compound	symmetry	system	expt.	functional	remark	result
IrCuGe2	Pnnm	(010) surface, 13.1 Å film	-	PBEsol	-	electronic density of states near the Fermi level (within about 0.2 eV) 0.476 states/eV per atom
Ru2Al3	I4/mmm	(001) surface, 7.2 Å film	-	PBEsol	doubtful	electronic density of states near the Fermi level (within about 0.2 eV) 0.226 states/eV per atom
Ni3Fe	I4/mmm	(100) surface, 5.2 Å film	-	PBEsol	-	electronic density of states near the Fermi level (within about 0.2 eV) 1.165 states/eV per atom; spin polarization P close to the Fermi level -72.11 %; largest local spin magnetic moment μ_spin 2.974 Bohr magnetons
hexagonal close-packed Ni	-	-	Ni (Fm-3m): ordered moment 0.62 μB (for Ni, neutron scattering)	PBE	-	electronic density of states near the Fermi level (within about 0.2 eV) 2.088 states/eV per atom; spin polarization P close to the Fermi level -83.39 %; largest local spin magnetic moment μ_spin 0.620 Bohr magnetons
(100)-oriented PdNiGeSi surface	Pmn2_1	film 3.4 angstroms in thickness	-	PBEsol	-	electronic density of states near the Fermi level (within about 0.2 eV) 0.539 states/eV per atom
SbVSe4	P2/m	-	-	optB86b-vdW	-	electronic density of states near the Fermi level (within about 0.2 eV) 0.573 states/eV per atom; spin polarization P close to the Fermi level 42.18 %; largest local spin magnetic moment μ_spin 0.679 Bohr magnetons
tetragonal BaFe2As2	I4/mmm	(100) surface, 11.7 Å film	-	PBEsol	doubtful	electronic density of states near the Fermi level (within about 0.2 eV) 1.144 states/eV per atom
TiSi2 (titanium silicide)	-	(001) slab, approx. thickness 8 Å, Hf instead of the outermost Ti	-	PBEsol	-	electronic density of states near the Fermi level (within about 0.2 eV) 0.543 states/eV per atom